DFT results

Formula; Space group; Case; Method; V/N [Å^3/atom]; measured
antiperovskite Sr3NSb; -; at a pressure of 1 GPa; PET-OMat-S (machine-learned potential); 27.8; -
NiAs-type NiTe; P63/mmc; -; DFT-LDA; 17.5; volume = 18.45 Å³/atom (diffraction)
rock-salt NbC; Fm-3m; -; GGA-PBE; 11.2; volume = 11.16 Å³/atom (diffraction)
half-Heusler SnNiTi; -; at a pressure of 2.5 GPa; GGA-PBE; 17.2; SnNiTi (F-43m) at ambient pressure: volume = 17.47 Å³/atom (diffraction)